DFT results

GePt3 [I4/mcm, no. 140] was studied in revTPSS, where its calculated E_gap equals 0.00 eV.
In the lab, unstrained O4Sn2Ti (P42/mbc) shows a band gap of 1.5 eV (powder, surface photovoltage spectroscopy). O4Sn2Ti [P4_2/mbc, no. 135] (+3% isotropic strain within the (001) plane) was studied in PBE0, where its calculated E_gap equals 2.85 eV.
Within HSE, CdPb2S5Sn2 [R-3m, no. 166] is found to have a calculated E_gap of 0.65 eV.
In experiments on unstrained W (Im-3m), the band gap is 0 eV (a metal, no gap). W ([110] axis strained by -1.5%, remaining dimensions unchanged) was studied in HSE, where its calculated E_gap equals 0.00 eV.
Within HSE03, AuBiGe4Sb4 [P2, no. 3] (at 3 GPa) is found to have a calculated E_gap of 0.00 eV.
Within optB86b-vdW, CSi2Sn9 [P3m1, no. 156] is found to have a calculated E_gap of 0.00 eV.
Within HSE, GdTe2 [P4/nmm, no. 129] is found to have a calculated E_gap of 0.00 eV.
CoIr3 [Imm2, no. 44] (moments aligned ↑↑↓) was studied in HSE, where its calculated E_gap equals 0.00 eV.
Within optB88-vdW, SeSn2 [P6_3/mmc, no. 194] is found to have a calculated E_gap of 0.00 eV.
Ag2HgSSnTe3 [Cm, no. 8] (-1.6% isotropic strain within the (010) plane) was studied in GGA-PBEsol, where its calculated E_gap equals 0.00 eV.
When unstrained AuSn (B8_1, P63/mmc) is measured, the band gap is 0 eV (a metal, no gap). Within HSE, delta-AuSn ([0001] axis strained by +1.5%, remaining dimensions unchanged) is found to have a calculated E_gap of 0.00 eV.
Within HSE, Pb4Si3Sn5 [P3m1, no. 156] ((11-20) biaxial strain, ε∥ = +3%, ε⊥ = 0) is found to have a calculated E_gap of 0.00 eV.
Within v2-sregTM, Ge2NbSi2W [C2/m, no. 12] is found to have a calculated E_gap of 0.00 eV.
Within LDA, MnPt4Zn [P4/mmm, no. 123] (remark: not the ground state) is found to have a calculated E_gap of 0.00 eV.
Measurements on HfO4Si (amorphous) find a band gap of 6.0 eV. Within DD-PBE0, HfO4Si [Cmmm, no. 65] is found to have a calculated E_gap of 4.14 eV.
Within HISS, Sn4SSe6Te [P3m1] (+3% uniaxial strain along [11-20]) is found to have a calculated E_gap of 0.00 eV.
CaBi2GeO6 [R3] (on the lattice of CaBi2NbO6) was studied in QSGW, where its calculated E_gap equals 4.65 eV.
When unstrained AgIn2 (C16, I4/mcm) is measured, the band gap is 0 eV (a metal, no gap). Within GGA-PBEsol, CuAl2-type AgIn2 (-1.5% axial strain in the [001] direction) is found to have a calculated E_gap of 0.00 eV.
delafossite AlCuO2 [R-3m, no. 166] (+2% axial strain in the [0001] direction) was studied in r²SCAN, where its calculated E_gap equals 2.03 eV.
Within r²SCAN, NbRh2Ru2W [Imm2, no. 44] is found to have a calculated E_gap of 0.00 eV.
Within mBEEF, Ge3Se3Sn2Te2 [R-3m, no. 166] (remark: doubtful: the gap is so narrow that the bands may be crossed or inverted) is found to have a calculated E_gap of 0.08 eV.
K2O4U [I4/mmm, no. 139] (+3% isotropic strain within the (100) plane) was studied in HSE, where its calculated E_gap equals 3.90 eV.
CrMn8 [I4/mmm, no. 139] was studied in GGA-PBEsol, where its calculated E_gap equals 0.00 eV.
Ge6SSe3Te2 [P3m1] (+1% biaxial strain in the (0001) plane) was studied in HSE, where its calculated E_gap equals 0.83 eV.